With PBE+D3(BJ), we obtain for 2H-WSe2 ((0001) biaxial strain, ε = +1.5%) an average volume per atom of 20.4 Å³ per atom. As measured, unstrained WSe2 (P63/mmc) has a volume of 20.26 Å³/atom (diffraction).
With DFT-PBEsol, we obtain for Pt2GeSi [P21/m] (+1.5% biaxial strain in the (010) plane) an average volume per atom of 15.8 Å³ per atom.
Calculations on WMoTe4 [#11] with rVV10 yield a distance from tellurium to the closest atom in its first coordination shell of 2.743 angstrom and a d_max from Te to its first coordination shell of 2.883 angstrom.
Calculations on Ca4PdO6 [R-3c] (-2.4% biaxial strain in the (0001) plane) with DFT-PBE yield a hole effective mass (harmonic mean over directions) of 1.898 m₀, a strain energy E_s of 9.983 meV atom⁻¹ and a mean biaxial stress (tension positive) of -5.093 GPa.
With DFT-PBEsol, we obtain for VW2Mo3C6 [P3m1] a DOS within ~0.4 eV of E_F of 0.321 states/eV per atom.
With DFT-PBE, we obtain for wurtzite InN [#186] ((0001) biaxial strain, ε = +0.75%) a calculated band-gap energy of 0.00 eV. Experimentally, unstrained InN (wurtzite, P63mc) has a band gap of 0.7 eV (298 K, approximate).
With MS2, we obtain for TiWCN [#160] (at a pressure of 12 GPa) an average volume per atom of 9.7 Å³ per atom.
With DFT-PBE, we obtain for Y2TaNbO8 [#5] ((010) biaxial strain, ε = +0.75%) an average volume per atom of 12.6 Å³ per atom.